Sb₄S₃ [R-3m, rhombohedral], -1% biaxial strain in the (0001) plane by MS-B86bl => mean density of states in a window of roughly ±0.4 eV centred on EF 0.116 states/eV per atom
W4Te3Se5 [Cm] by rev-vdW-DF2 => average volume per atom 22.5 Å³/atom
Na2AuGaF6 [C2/m], +1% biaxial strain in the (100) plane by PBEsol => strain energy 0.109 meV/atom, half-trace of the in-plane stress tensor (compression negative) 0.453 GPa
W2Ru5 [R-3m], +2.4% biaxial strain in the (0001) plane, other dimensions held by r²SCAN => average nearest-neighbor distance 2.713 Å, d_min(W–first shell) 2.717 Å, maximum distance from W to its first-shell neighbors 2.791 Å
C26H18Se2 [P-1], at 2 GPa by DD-PBE0 => computed energy gap 3.19 eV
Nb₅Ba₂O₉ [P4/mmm, tetragonal] by r²SCAN+D3(BJ)+SOC => average volume per atom 13.2 Å³/atom; vs observed: volume 13.29 Å³/atom (diffraction)
NiFeCo6 [Cmmm] by LDA => mean density of states in a window of roughly ±0.2 eV centred on EF 1.221 states/eV per atom, spin polarization P close to the Fermi level -58.13 %, maximum site-projected spin moment 2.421 μ_B
Ag7Al [Pmmm] by HSE06 (remark: doubtful: it includes the strain energy of another functional's geometry) => enthalpy of formation -0.02 eV per atom
MoZnF₆ [R-3, rhombohedral] by AK13 => maximum site-projected spin moment 1.849 μ_B
BiLi₉Sb₂ [Immm, orthorhombic], +1.5% biaxial strain in the (001) plane by PBEsol (remark: doubtful) => electron effective mass m* 0.36 m_e
Ca₂Cs₂PAs [P2₁/m, monoclinic] by HSE06 => computed energy gap 2.32 eV
PbAgNi₂ [P4/mmm, tetragonal] by PBEsol => volumetric mass density 12.01 g/cm³, average nearest-neighbor distance 2.699 Å, lattice constant a 4.193 Å, cell parameter along the c axis 3.399 Å, shortest Pb nearest-neighbor distance 2.699 Å
Sn₄NiAuPd₂ [P-3m1, trigonal] by LAK (remark: doubtful: it includes the strain energy of another functional's geometry) => enthalpy of formation -0.15 eV per atom
Zr5S4 [I4/m], at 10 GPa by r²SCAN => mean density of states in a window of roughly ±0.2 eV centred on EF 0.603 states/eV per atom
Fe₃Ti₅ [Cmmm, orthorhombic] by LDA => lowest Γ-point phonon frequency excluding acoustic modes (imaginary reported as negative) 147.7 cm^-1
TiPd2Au4 [C2/m] by BEEF-vdW => mean density of states in a window of roughly ±0.2 eV centred on EF 0.540 states/eV per atom